We ran RPBE on the (010) surface of orthorhombic LuNiGa$_{2}$ (Cmcm) (remark: on (010), C next to Lu, O to Ga and Lu, at a higher saddle than the lowest, with the bond at 1.64 Å) and found that its transition-state energy for splitting CO2 in RPBE is -0.22 eV.

We ran r2SCAN meta-GGA on tetragonal Nb$_{2}$RuB$_{2}$ (P4/mnc) and found that its net magnetic moment is 0.0 μB per atom.

When orthorhombic Sc$_{4}$AsS$_{2}$ (Cmcm) is calculated with r2SCAN meta-GGA, the formation energy is -1.7 eV per atom.

When Mg4TeSe3 (R-3m) is calculated with r²SCAN+rVV10, the volume is 22 Å³ per atom.

We ran r²SCAN+rVV10 on BiPS4 (Ibca) and found that its depth of the self-trapped hole's level is 1.02 eV and its hole self-trapping energy is 0.22 eV.

When orthorhombic Dy$_{3}$HfN$_{4}$ (Cmmm) is calculated with r2SCAN meta-GGA, the volume is 14 Å³ per atom.

When indium orthovanadate-III is calculated with r²SCAN+rVV10, the bulk modulus is 88 GPa. Measurements on it find a bulk modulus of 69 GPa (CrVO4-type).

We ran the study of doping limits (r²SCAN+rVV10, against HSE06's band edges) on stannite Ag$_{2}$ZnSiSe$_{4}$ and found that its n-type doping limit below the conduction-band bottom is 0.74 eV and its p-type doping limit above the valence-band top is -0.10 eV.

When rhombohedral Cs$_{4}$MgCl$_{6}$ (R-3c) is calculated with r2SCAN meta-GGA, the volume is 36 Å³ per atom.

We ran r2SCAN meta-GGA on the (100) surface of cubic Mn$_{6}$FeSnN$_{2}$ (Fm-3m) and found that its surface energy is 1.3 J/m².

We ran r2SCAN meta-GGA on monoclinic CuAs$_{2}$ (C2/c) and found that its volume is 19 Å³ per atom.

We ran revTPSS on CuAu II and found that its volume is 14 Å³ per atom. As measured, it has a volume of 14.44 Å³/atom (diffraction).